Calculated properties

We ran optB88-vdW on monoclinic CuWS₄ [P2/c] (at a pressure of 4 GPa) and found that its theoretical electronic band gap is 0.00 eV. We ran r2SCANh on Sr2Pb4O4BrCl3 [P1] (-3% biaxial strain in the (001) plane) and found that its theoretical electronic band gap is 3.13 eV. When orthorhombic ZrVS₂ [Pmma] (lattice parameters set to ZrTiS₂ values) is calculated with HSE06, the theoretical electronic band gap is 0.00 eV. When tetragonal Cr₃Rh₄ [I4/mmm] is calculated with r2SCAN-L, the theoretical electronic band gap is 0.00 eV. We ran PBEsol+DMFT on orthorhombic Mg₃HfTi₂Ag₆ [Cmmm] and found that its theoretical electronic band gap is 0.00 eV. We ran HSE06 on PbHg2ZnSe4 [Pm] (remark: doubtful) and found that its theoretical electronic band gap is 0.24 eV. We ran PBEsol on monoclinic ordered Mn₂Pd₄Mg₀.₅Zn₀.₅Bi [C2/m] and found that its theoretical electronic band gap is 0.00 eV. When cubic VS₂ (vanadium disulfide) [Pa3̄] is calculated with LDA (remark: doubtful: this method may have relaxed the cell to another structure than the given one), the theoretical electronic band gap is 0.00 eV. We ran LDA on orthorhombic Mn₃Co₃Ni₂ [Immm] (biaxially strained by +3% in the (100) plane) and found that its theoretical electronic band gap is 0.00 eV. When tetragonal Nb₈Au [I4/mmm] (biaxially strained by +2% in the (001) plane) is calculated with r2SCAN+SOC, the theoretical electronic band gap is 0.00 eV. We ran HSE06 on tetragonal Ag₈In [I4/mmm] and found that its theoretical electronic band gap is 0.00 eV. We ran mBEEF on orthorhombic Ti₂W₂Co₂NiPt [Cmmm] (biaxially strained by -0.5% in the (001) plane) and found that its theoretical electronic band gap is 0.00 eV. We ran PBEsol on rhombohedral Y₆WS₁₂ [R3̄] and found that its theoretical electronic band gap is 0.55 eV. When hexagonal Fe₂Co₇ [P6̄2m] is calculated with optPBE-vdW, the theoretical electronic band gap is 0.00 eV. When orthorhombic AgAlS₂ (silver aluminum sulfide) [Amm2] (lattice parameters set to AgAlSe₂ values) is calculated with r2SCAN+D4 (remark: doubtful: a control may not isolate what it is meant to, or may not be quite as described), the theoretical electronic band gap is 0.85 eV. Measurements on unstrained AgAlS2 (I-42d) find a band gap of 3.19 eV (single crystal, 300 K, thermoreflectance). We ran TPSS on cubic MnCoPtAl [F4̄3m] and found that its theoretical electronic band gap is 0.00 eV. We ran HSE06 on tetragonal Cu₂HgSnTe₄ [I4̄] and found that its theoretical electronic band gap is 0.33 eV. We ran PBEsol on triclinic CaZrSiGeO₇ [P1] and found that its theoretical electronic band gap is 4.50 eV. We ran MS-PBEl on Zr₂GeC MAX phase and found that its theoretical electronic band gap is 0.00 eV. When HfTa2SiC4 [P3m1] is calculated with MN12-SX, the theoretical electronic band gap is 0.00 eV. When monoclinic C₈H₈N₂O₂ [C2/c] (at a pressure of 4.5 GPa) is calculated with HSE06+D3(BJ), the theoretical electronic band gap is 3.29 eV. We ran HSE06 on rhombohedral YPdAu₄ [R3m] and found that its theoretical electronic band gap is 0.00 eV. We ran evGW@r2SCAN on orthorhombic ordered In₀.₄Al₀.₆P₀.₂As₀.₈ [Imm2] (biaxially strained by +3% in the (001) plane) and found that its theoretical electronic band gap is 1.84 eV. We ran HISS on a sheet of WMo2S6 (+3% biaxial strain in its plane) and found that its theoretical electronic band gap is 1.48 eV. When orthorhombic SiCl₃At [Pmn2₁] is calculated with DD-r2SCANH, the theoretical electronic band gap is 6.59 eV. When triclinic W₂Ga₃ [P1̄] (lattice parameters set to V₂Ga₃ values) is calculated with r2SCAN-L, the theoretical electronic band gap is 0.00 eV. We ran PBEsol+SOC on hexagonal CeCo₃B₂ [P6/mmm] and found that its theoretical electronic band gap is 0.00 eV. Experimentally, it has a band gap of 0 eV (a metal, no gap). When triclinic NaAgI₆ [P1̄] is calculated with LDA, the theoretical electronic band gap is 0.38 eV. When V2CSb [P63/mmc] (on the lattice of Ti2CSb) is calculated with HISS, the theoretical electronic band gap is 0.00 eV. When rhombohedral ZnGeSe₃ [R3̄] is calculated with HSE06, the theoretical electronic band gap is 0.75 eV. When orthorhombic LiVNO [Pmmn] is calculated with PBEsol, the theoretical electronic band gap is 0.00 eV. We ran rev-vdW-DF2 on anatase titanium dioxide [I4₁/amd] (biaxially strained by +1% in the (001) plane) and found that its theoretical electronic band gap is 2.02 eV. Experimentally, unstrained TiO2 (anatase, I41/amd) has a band gap of 3.26 eV.